Computed values

According to DFT-PBEsol, Ba2NiPtRu2Ge4 (P-4m2) (+0.75% biaxial strain in the (001) plane) has an atomic volume of 20.4 Å3/atom.
At the DFT (r2SCAN) level, O$_{6}$Sc$_{2}$TiV (R3, no. 146) (remark: not the ground state) shows an atomic volume of 11.0 Å3/atom.
At the SevenNet-l3i5 (machine-learned potential) level, Mg4SSe2Te (C2) shows an atomic volume of 27.5 Å3/atom.
According to PET-OMat-S (machine-learned potential), FeNi$_{2}$Ta (I4/mmm, no. 139) has an atomic volume of 12.5 Å3/atom.
At the DFT (r2SCAN) level, NaTaF6 (P42/mcm) shows an atomic volume of 13.7 Å3/atom.
According to PET-MAD-S 1.6 (machine-learned potential), Au$_{2}$BaSnSr (Cm, no. 8) has an atomic volume of 28.9 Å3/atom.
At the PET-MAD-S 1.6 (machine-learned potential) level, ordered Mg$_{0.5}$Cd$_{0.5}$S$_{0.5}$Te$_{0.5}$ (R3m, no. 160) shows an atomic volume of 28.9 Å3/atom.
According to DFT-PBEsol, C$_{2}$Sc$_{3}$ (R$\bar{3}$m, no. 166) (under an applied pressure of 15 GPa) has an atomic volume of 14.0 Å3/atom.
At the DFT (LDA) level, Co$_{4}$Pt$_{2}$TaTi (Pmm2, no. 25) (remark: doubtful) shows an atomic volume of 12.3 Å3/atom.
According to DFT (r2SCAN), Mg2Cu4SiGeS6Se2 (Cm) (at 5 GPa) has an atomic volume of 18.6 Å3/atom.
At the DFT-PBEsol level, CaCu$_{4}$P$_{2}$ (Cmmm, no. 65) shows an atomic volume of 14.0 Å3/atom.
According to MACE-MPA-0 (machine-learned potential), FeLuO$_{6}$Sr$_{2}$ (Fm$\bar{3}$m, no. 225) (-2% biaxial strain parallel to (001)) (remark: not the ground state) has an atomic volume of 12.9 Å3/atom.
At the AM05 level, CCaRu (P4/nmm, no. 129) (under an applied pressure of 3 GPa) shows an atomic volume of 17.5 Å3/atom.
At the PET-OMat-S (machine-learned potential) level, CaPdP (P63/mmc) shows an atomic volume of 20.4 Å3/atom.
At the MS0 level, Ag2HgSnS3Se (Pm) shows an atomic volume of 26.2 Å3/atom.
According to DFT (r2SCAN), Ba$_{2}$GeO$_{6}$Ti (P4/mmm, no. 123) has an atomic volume of 12.4 Å3/atom.
As measured, Ir3Ta (Pm-3m) has a volume of 14.70 Å³/atom (diffraction). At the OFR2 level, L12 Ir$_{3}$Ta shows an atomic volume of 14.7 Å3/atom.
According to DFT (LDA), AsB$_{3}$Sb$_{2}$ (P3m1, no. 156) has an atomic volume of 16.0 Å3/atom.
According to DFT-PBEsol, Zn5Te2SSe2 (P1) (P1 order with 67% unlike pairs) has an atomic volume of 23.7 Å3/atom.
At the OFR2 level, Mg$_{3}$Si$_{2}$Zn$_{4}$ (P$\bar{6}$2m, no. 189) shows an atomic volume of 16.3 Å3/atom.
According to DFT (r2SCAN), MoCo2IrSi5 (Cm) has an atomic volume of 14.0 Å3/atom.
Experimentally, Al2O3 (R-3c) at ambient pressure has a volume of 8.47 Å³/atom (diffraction). At the DFT-PBEsol level, post-perovskite alumina (under an applied pressure of 6 GPa) shows an atomic volume of 8.0 Å3/atom.
Experimentally, GdI3O9 (P21/c) has a volume of 15.49 Å³/atom (diffraction). At the DFT-PBEsol level, GdI$_{3}$O$_{9}$ (P2$_{1}$/c, no. 14) shows an atomic volume of 14.4 Å3/atom.
At the PET-OMat-S+D3(BJ) (machine-learned potential) level, CH3Br (P21/c) shows an atomic volume of 13.7 Å3/atom.